{"compound": "SnGe3Te4", "space_group": "Pm", "system": "-3% biaxial strain in the (001) plane", "method": "rev-vdW-DF2", "volume per atom [Å³ per atom]": 27.6}
{"compound": "orthorhombic AgAlTe2", "space_group": "Amm2, No. 38", "system": "pressure: 0.5 GPa", "method": "PBE+D3(BJ)", "volume per atom [Å³ per atom]": 25.7, "lab value": "AgAlTe2 (I-42d) at ambient pressure: volume 29.31 Å³/atom (diffraction)"}
{"compound": "tetragonal Co7Ru", "space_group": "P4/mmm, No. 123", "method": "DFT-PBEsol", "volume per atom [Å³ per atom]": 10.7}
{"compound": "orthorhombic Co2NiRuSi8", "space_group": "Cmmm, No. 65", "method": "GFN1-xTB (tight binding)", "remark": "doubtful: it relaxed to a cell whose proportions differ from the given one's by over 8%", "volume per atom [Å³ per atom]": 14.8}
{"compound": "SrCaO2", "space_group": "R-3m", "system": "+2.4% uniaxial strain along [0001]", "method": "rigid-ion Morse (force field)", "volume per atom [Å³ per atom]": 15.3}
{"compound": "orthorhombic O6Si2Sn", "space_group": "C222, No. 21", "system": "under uniaxial strain of +2% in the [010] direction", "method": "PET-OMat-S (machine-learned potential)", "volume per atom [Å³ per atom]": 16.6}
{"compound": "orthorhombic O6Si2Ti", "space_group": "C222, No. 21", "system": "under uniaxial strain of +1% in the [100] direction", "method": "DFT-PBEsol", "volume per atom [Å³ per atom]": 15.8}
{"compound": "orthorhombic ordered WGe0.25Si1.75", "space_group": "Amm2, No. 38", "system": "pressure: 4 GPa", "method": "DFT-r2SCAN", "volume per atom [Å³ per atom]": 13.4}
{"compound": "trigonal Se6Sn2Ta", "space_group": "P-3m1, No. 164", "system": "+1% isotropic strain within the (0001) plane", "method": "PBE+D3(BJ)", "volume per atom [Å³ per atom]": 24.4}
{"compound": "CTlZr2 MAX phase", "method": "SevenNet-0 (machine-learned potential)", "volume per atom [Å³ per atom]": 18.9}
{"compound": "Ga3Al3N5Sb", "space_group": "Cm", "method": "PBE+D4", "volume per atom [Å³ per atom]": 13.4}
{"compound": "trigonal C3Ge2Pb5", "space_group": "P3m1, No. 156", "system": "pressure: 4.5 GPa", "method": "rev-vdW-DF2", "volume per atom [Å³ per atom]": 22.7}
{"compound": "monoclinic ordered Ge0.125Si0.875C", "space_group": "Pm, No. 6", "method": "DFT-r2SCAN", "volume per atom [Å³ per atom]": 10.5}
{"compound": "orthorhombic Au2S4SnTl2", "space_group": "Ibam, No. 72", "method": "DFT-PBEsol", "volume per atom [Å³ per atom]": 24.6}
{"compound": "monoclinic GeO7Sc2Si", "space_group": "Cm, No. 8", "system": "pressure: 4 GPa", "method": "rigid-ion Morse (force field)", "volume per atom [Å³ per atom]": 11.8}
{"compound": "ThCr2Si2-type Co2PrSi2", "space_group": "I4/mmm, No. 139", "system": "+0.8% isotropic strain within the (001) plane", "method": "CHGNet 0.3.0 (machine-learned potential)", "volume per atom [Å³ per atom]": 15.8}
{"compound": "rock-salt PbSe", "space_group": "Fm-3m, No. 225", "method": "SevenNet-l3i5 (machine-learned potential)", "volume per atom [Å³ per atom]": 30.1, "lab value": "volume 28.45 Å³/atom (120 K, diffraction)"}
{"compound": "tetragonal ordered Sc0.6In0.4N", "space_group": "I4/mmm, No. 139", "system": "-3% isotropic strain within the (001) plane", "method": "revTPSS", "volume per atom [Å³ per atom]": 11.6}
{"compound": "cubic O3PbSc", "space_group": "Pm-3m, No. 221", "method": "DFT-PBE", "volume per atom [Å³ per atom]": 14.3}
{"compound": "CsCl-type RuSi", "method": "DFT-PBE", "volume per atom [Å³ per atom]": 12.7}
{"compound": "rhombohedral FePd", "space_group": "R-3m, No. 166", "system": "-1% isotropic strain within the (0001) plane", "method": "MACE-MPA-0 (machine-learned potential)", "volume per atom [Å³ per atom]": 13.9}
{"compound": "coesite (SiO2)", "space_group": "C2/c", "method": "BKS (force field)", "volume per atom [Å³ per atom]": 11.6, "lab value": "volume 11.39 Å³/atom (diffraction)"}
{"compound": "GeBiSbTe4", "space_group": "I-4m2", "method": "DFT (LDA)", "volume per atom [Å³ per atom]": 30.9}
{"compound": "rhombohedral C5Nb2Si3", "space_group": "R3m, No. 160", "method": "DFT-PBEsol", "volume per atom [Å³ per atom]": 11.7}